Calculated properties

formula; space group; theory; remark; result; experiment
B2 IrAl; Pm-3m; RPBE//rev-vdW-DF2; -; formation energy -0.92 eV/atom; formation enthalpy = -185.5 kJ/mol (powder, direct synthesis calorimetry)
Magnéli phase tetravanadium heptoxide; -; r2SCAN+rVV10//rev-vdW-DF2; "not checked against measurements; open d shells are described poorly without a U"; formation energy -2.73 eV/atom; formation enthalpy = -2663.6 kJ/mol, or -2.5097 eV/atom (298 K)
orthorhombic tungsten hexafluoride; -; RPBE//rev-vdW-DF2; "not checked against measurements; has imaginary modes"; formation energy -2.64 eV/atom; WF6 (phase not stated): formation enthalpy = -418.2 kcal/mol (solid, referred to 298 K, above its melting point)
TiCl4; P21/c; r2SCAN+rVV10//rev-vdW-DF2; "not checked against measurements; has imaginary modes"; formation energy -1.89 eV/atom; -
CrB-type nickel monoboride; -; rev-vdW-DF2; not checked against measurements; formation energy -0.24 eV/atom; formation enthalpy = -46.4 kJ/mol, or -0.24 eV/atom (orthorhombic, 298 K)
intermetallic Zr2Zn; I4/mmm; r2SCAN+rVV10//rev-vdW-DF2; "not checked against measurements; has imaginary modes"; formation energy -0.21 eV/atom; -
Rh3Si4 (rhodium silicide); Pnma; r2SCAN+rVV10//rev-vdW-DF2; -; formation energy -0.74 eV/atom; -
intermetallic RuZn3; I4/mmm; r2SCAN+rVV10//rev-vdW-DF2; not checked against measurements; formation energy -0.18 eV/atom; -
D023 HfAl3; I4/mmm; RPBE//rev-vdW-DF2; -; formation energy -0.39 eV/atom; formation enthalpy = -148 kJ/mol, or -0.384 eV per atom (give or take 0.021, at 300 K, by direct drop calorimetry)
Nb2B3; Cmcm; rev-vdW-DF2; not checked against measurements; formation energy -0.78 eV/atom; -
Ti5P3; Pnma; optB88-vdW//rev-vdW-DF2; not checked against measurements; formation energy (from solid Ti and black phosphorus) -1.14 eV/atom; -
Ta2P; Pnnm; rev-vdW-DF2; not checked against measurements; formation energy (from solid Ta and black phosphorus) -0.75 eV/atom; -
A15 triniobium aluminide; -; rev-vdW-DF2; -; formation energy -0.17 eV/atom; formation enthalpy = -77 kJ/mol (powder, 298 K, Knudsen effusion vapour pressure)
CdCl2-type nickel chloride; R-3m; r2SCAN+rVV10//rev-vdW-DF2; "not checked against measurements; open d shells are described poorly without a U"; formation energy -1.15 eV/atom; formation enthalpy = -305.33 kJ/mol (298.15 K)
HfCl3; P63/mcm; optB88-vdW//rev-vdW-DF2; "not checked against measurements; has imaginary modes; open d shells are described poorly without a U"; formation energy -1.93 eV/atom; HfCl3 (phase not stated): formation enthalpy = -778 kJ/mol, or -2.02 eV/atom
zirconium disilicide (ZrSi2); Cmcm; rev-vdW-DF2; -; formation energy -0.66 eV/atom; formation enthalpy = -162 kJ/mol
molybdenum oxytrichloride (MoOCl3); P2_1/c; r2SCAN+rVV10//rev-vdW-DF2; "not checked against measurements; has imaginary modes; open d shells are described poorly without a U"; formation energy (from solid Mo and O₂ gas and Cl₂ gas) -1.42 eV/atom; -
niobium pentachloride (NbCl5); C2/m; rev-vdW-DF2; "not checked against measurements; has imaginary modes"; formation energy -1.44 eV/atom; formation enthalpy = -797.7 kJ/mol, or -1.378 eV per atom (at 298 K)